DFT results

0.7 µm of GaAs, doped to 1e15 cm⁻³; VASP (mBJ); reverse breakdown voltage 24.4 V; electron threshold energy for impact ionization 2.98 eV; electron drift velocity at breakdown 0.498 10⁷ cm/s; electric field at αp = 10⁴ cm⁻¹ 0.341 MV/cm
Fe Σ3(111) grain boundary co-doped with B and W; VASP (PBEsol); grain-boundary segregation energy E_seg -1.19 eV per solute; embrittlement energy -0.548 eV per solute; grain-boundary expansion eGB 0.947 Å
solid solution of 30 mol% GaSb in AlSb, Be-doped at a level of 10^20.35 cm⁻³, grown under hydrogen (10^−3 bar, 700 °C, anion share 0.6) and thermally annealed at 350 °C; VASP (PBEsol with hybrid band edges); log₁₀(p/cm⁻³) 20.28; acceptor level EA 0.0242 eV; log10 of the compensating charge concentration in cm⁻³ 19.11; μ − μ_sat 0.464 eV
KHgF3 (space group Pnma); DFT-r2SCAN; volume per atom 17.2 Å^3/atom; vs measured: KHgF3 (Cmmm): volume 17.15 Å³/atom (diffraction)
B2 O6 Pb2 Zn1 (space group R-3); DFT-r2SCAN; electron DOS mass 4.15 m_e; m*e along the lightest axis 0.73 m_e; electron effective mass in the heaviest direction 38.12 m_e; vertical energy gap from the conduction band edge to the next band up 1.39 eV; DOS effective mass md* for holes 7.82 m_e; hole effective mass in the lightest direction 1.36 m_e
K2CoIrS4 (space group P2/m); r2SCAN+rVV10; crystal density 5.01 g/cm3; energy relative to the most stable decomposition products 24 meV per atom; cohesive energy 4.19 eV/atom
Ca2 Cl2 O2 Zn1 (space group I4/mmm); r2SCAN+rVV10; formation enthalpy -2.57 eV/atom
Ba-Lu-Pt compound BaLuPt2 (space group P2_1/m); DFT-r2SCAN; volume per atom 24.9 Å^3/atom